crystal, symmetry, case, functional, calculated smallest direct gap [eV], experimental value
Mg5O7Zn2, R-3m, -2.25% uniaxial strain along [11-20], optB88-vdW, 3.412, -
MoSe3TeW, P3m1, -3% uniaxial strain along [1-100], revTPSS, 0.766, -
BaSrFeH6, F-43m, -, HSE06, 3.389, -
HfSSe, P3m1, -, PBE, 1.011, -
AlGaO3, R3c, -1.5% biaxial strain in the (10-10) plane, PBE0@PBE, 6.658, "AlGaO3 (alloy, R-3c): band gap 6.45 eV (film, XPS energy-loss onset)"
MgZn5S4Te2, P3m1, +1.5% biaxial strain in the (0001) plane, HSE06@PBE, 1.103, -
MgO6Ta2, P4_2/mnm, +3.6% uniaxial strain along [001], RPBE, 3.005, unstrained MgO6Ta2 (P42/mnm): band gap 4.28 eV (absorption edge in optical transmission)
O5WZr, Pmm2, at 20 GPa, PBEsol, 0.734, -
1T-Se2Sn, P-3m1, -, GW (G0W0@PBE), 1.358, "smallest direct gap 1.97 eV (CdI2 type, single crystal, 77 K, allowed direct transitions, optical absorption edge)"
In2GaAlO6, P-6m2, +1% biaxial strain in the (0001) plane, GW (G0W0@PBE), 3.615, -
Hf2S3Se, -, sheet, HSE06, 1.841, -
zinc-blende TeZn, -, -, PBEsol, 1.266, band gap 2.25 eV (zinc blende)
MoSe7TeW3, P3m1, "+3% uniaxial strain along [1-100], other dimensions held", PBE0@PBE, 2.113, -
Cd4S3Se, Cm, at 4 GPa, HSE06@PBE, 1.894, -
orthorhombic Ca2Si, Pnma, +1.8% shear strain between [100] and [010], HSE06@PBE, 0.675, unstrained Ca2Si (Pnma): band gap 0.9 eV (298 K)
Ga3InS4, P3m1, +1% biaxial strain in the (0001) plane, r2SCAN+D3(BJ), 1.605, -
GeSi2, P3m1, -, PBEsol0, 2.420, -
wurtzite AlN, P6_3mc, -0.8% biaxial strain in the (10-10) plane, WC, 4.013, unstrained AlN (P63mc): band gap 5.9 eV
PtSiZr, F-43m, -1% biaxial strain in the (001) plane, HSE03, 2.263, -
S2SeZn3, I-4m2, "-1.5% biaxial strain in the (001) plane, other dimensions held", HSE06@PBE, 2.973, -
HfS8Se2Sn4, P3m1, -, HSE06@PBE, 1.913, -
Na2Si2O5, P4/mmm, -1% biaxial strain in the (100) plane, LDA, 2.458, -
t-Se, -, +1.6% biaxial strain in the (10-10) plane, HSE06, 0.970, unstrained Se (P3221): smallest direct gap 1.95 eV (at an unstated temperature)
Cu2S2Se2W, Fmm2, -, PBE0, 2.818, -
OZn, F-43m, -, GW (G0W0@PBE), 2.069, band gap 3.27 eV (zinc blende)
Ge3Se4Sn, Pm, +3.38% shear strain between [010] and [001], HSE06@PBE, 1.316, -
Li6NBr3, I4/m, -3% uniaxial strain along [100], HSE06@PBE, 3.516, -
As2Cd, Pna2_1, -, r2SCAN, 1.227, -
CdO7Si2Sn, C2, +0.75% biaxial strain in the (001) plane, PBE, 2.701, -
ZrO2, P42/nmc, -1% uniaxial strain along [110], HSE06@PBE, 6.167, "ZrO2 (tetragonal, P42/nmc): smallest direct gap 5.87 eV (film, nanostructure, 5 nm layers in Al2O3 nanolaminate, Al2O3 absorption subtracted, optical transmission and reflection)"
hexagonal diamond Si, P63/mmc, -, GW (G0W0@PBE), 1.642, "Si (diamond, Fd-3m): smallest direct gap 3.4 eV (approximate)"
zinc-blende SZn, -, -, HSE06+SOC, 3.207, "band gap 3.54 eV (sphalerite, 298 K)"